anti-ReO3-type Na3N: calculated and measured properties

### Volume
| source | value | notes |
|---|---|---|
| experiment | 26.37 Å³/atom | 293 K, diffraction |
| B3LYP | 26.1 Å³/atom | calculated |
| r2SCAN+rVV10 | 25.91 Å³/atom | calculated |
| DFT-LDA | 24.59 Å³/atom | calculated |
| GGA-PBEsol | 26.04 Å³/atom | calculated |
| CHGNet 0.3.0 (machine-learned potential) | 26.04 Å³/atom | calculated |
| r2SCAN meta-GGA | 26.1 Å³/atom | calculated |
| HSE06 hybrid DFT | 25.96 Å³/atom | calculated |
| rev-vdW-DF2 | 26.75 Å³/atom | calculated |
| TM | 25.41 Å³/atom | calculated |
| MACE-MPA-0 (machine-learned potential) | 26.9 Å³/atom | calculated |
| HISS | 25.75 Å³/atom | calculated |
| M06-SX | 26.43 Å³/atom | calculated |
| WC | 26.15 Å³/atom | calculated |

### Lattice constant a
| source | value | notes |
|---|---|---|
| experiment | 4.725 Å | 293 K, diffraction |
| GGA-PBEsol | 4.695 Å | calculated |
| r2SCAN meta-GGA | 4.709 Å | calculated |